HSE06 gives the monoclinic Bi$_{3}$TeSe$_{3}$ (010) surface [P2$_{1}$/m] (thickness t = 8.1 Å) a theoretical direct band gap of 1.107 eV.

HSE06 predicts that the hexagonal LaPdAs (11$\bar{2}$0) surface [P6$_{3}$/mmc] (thickness t = 6.5 Å) has a theoretical direct band gap of 0.353 eV.

AM05 gives the hexagonal CaAuSb (11$\bar{2}$0) surface [P6$_{3}$mc] (thickness t = 9.3 Å) a theoretical direct band gap of 0.241 eV.

PBEsol predicts that the trigonal CdTiTeO$_{6}$ (11$\bar{2}$0) surface [P312] (thickness t = 5.2 Å) has a theoretical direct band gap of 1.875 eV.

HSE06+D3(BJ) gives a 2D sheet of monoclinic TaMoSe$_{4}$ [Cm] (layer count 2) a theoretical direct band gap of 0.338 eV.

r2SCAN+rVV10 predicts that Rb2PdH4 [I4/mmm] has a theoretical direct band gap of 2.911 eV.

HSE06 gives the orthorhombic Lu$_{2}$TlF$_{7}$ (100) surface [Cmmm] (thickness t = 10.3 Å) a theoretical direct band gap of 6.686 eV.

HISS predicts that Na3Sr2CaSb2Bi [Amm2] has a theoretical direct band gap of 1.545 eV and an orientationally averaged effective hole mass (harmonic average) of 0.321 m₀.

BEEF-vdW predicts that the tetragonal Cs$_{2}$PdH$_{4}$ (100) surface [P4$_{2}$/mnm] (thickness t = 9.2 Å) has a theoretical direct band gap of 2.550 eV.

HSE12s gives the tetragonal ordered Cd$_{0.5}$Zn$_{0.5}$S (110) surface [I$\bar{4}$2d] (thickness t = 4.0 Å) a theoretical direct band gap of 3.523 eV.

HSE06 predicts that the tetragonal Ag$_{2}$CuPS$_{4}$ (100) surface [I$\bar{4}$] (thickness t = 5.5 Å) has a theoretical direct band gap of 3.043 eV.

HSEsol predicts that a 2D sheet of trigonal phosphorus [P$\bar{3}$m1] (layer count 3) has a theoretical direct band gap of 2.295 eV. In experiments on P (black phosphorus, 2 layers, Cmce), the optical gap is 1.09 eV (few layers, 2 layers, 300 K, photoluminescence).

r2SCAN predicts that the monoclinic Pb$_{6}$S$_{5}$Te (110) surface [P2/m] (thickness t = 7.3 Å) has a theoretical direct band gap of 1.400 eV.

GW (G₀W₀@r2SCAN) predicts that the cubic PdSnS (001) surface [P2$_{1}$3] (thickness t = 9.2 Å) has a theoretical direct band gap of 0.969 eV.

HSE06 predicts that the monoclinic Ba$_{2}$GeO$_{2}$S$_{2}$ (010) surface [P2$_{1}$/m] (thickness t = 9.2 Å) has a theoretical direct band gap of 4.287 eV.

r2SCAN predicts that the (11-20) surface of Pb2SnSTe2 [P3m1] (11.0 Å film) has a theoretical direct band gap of 1.085 eV.

HISS gives orthorhombic BaMgS$_{2}$ [Pmmn] a theoretical direct band gap of 3.611 eV.

HSE06 predicts that cubic zinc polonide [F$\bar{4}$3m] has a theoretical direct band gap of 0.415 eV.

HSE06 gives the trigonal HgAsP (11$\bar{2}$0) surface [P3m1] (thickness t = 5.2 Å) a theoretical direct band gap of 1.373 eV.

HSE06 predicts that a sheet of Sn2InSbTe5 [Cmc21] (1 layer) has a theoretical direct band gap of 1.354 eV.

PBEsol predicts that the monoclinic MgCd$_{2}$Te$_{3}$ (010) surface [Cc] (thickness t = 13.7 Å) has a theoretical direct band gap of 1.599 eV.

AM05 predicts that the trigonal Ba$_{2}$SrS$_{3}$ (10$\bar{1}$0) surface [P$\bar{3}$m1] (thickness t = 15.2 Å) has a theoretical direct band gap of 1.695 eV.

HSE06 predicts that the orthorhombic lead(II) oxide (001) surface [P2$_{1}$2$_{1}$2$_{1}$] (thickness t = 13.0 Å) has a theoretical direct band gap of 2.776 eV. When bulk PbO (P4/nmm) is measured, the smallest direct gap is 2.84 eV (300 K, optical absorption).

r2SCAN predicts that the (10-11) surface of In2Te3 [R-3c] (9.2 Å film) has a theoretical direct band gap of 0.885 eV. In experiments on bulk In2Te3 (F-43m), the smallest direct gap is 1.14 eV (298 K).

HSE06 gives the tetragonal Ba$_{4}$SnF$_{10}$ (101) surface [I4/m] (thickness t = 10.3 Å) a theoretical direct band gap of 5.082 eV.

r2SCAN predicts that the monoclinic barium pyrovanadate (110) surface [C2/m] (thickness t = 6.2 Å) has a theoretical direct band gap of 3.668 eV. When bulk Ba2V2O7 (P-1) is measured, the band gap is 3.09 eV (powder, UV-visible absorption edge).

HSE06 gives the orthorhombic ordered CdS$_{0.4}$Se$_{0.6}$ (100) surface [Imm2] (thickness t = 8.5 Å) a theoretical direct band gap of 2.402 eV.

N12-SX gives a 2D sheet of rhombohedral ordered Hf$_{0.75}$Zr$_{0.25}$S$_{2}$ [R$\bar{3}$m] (layer count 2) a theoretical direct band gap of 2.032 eV.

r2SCAN+D3(BJ)+SOC gives the ReO3-type calcium hexafluorozirconate (001) surface (thickness t = 12.8 Å) a theoretical direct band gap of 7.287 eV.

r2SCAN predicts that tetragonal BaCdBiF [P4/nmm] has a theoretical direct band gap of 0.486 eV.

HSE06 predicts that the (010) surface of MgSiPAs [Cc] (8.3 Å film) has a theoretical direct band gap of 1.561 eV.

HISS gives the trigonal RaCa$_{2}$As$_{2}$ (11$\bar{2}$0) surface [P$\bar{3}$m1] (thickness t = 4.9 Å) a theoretical direct band gap of 1.821 eV.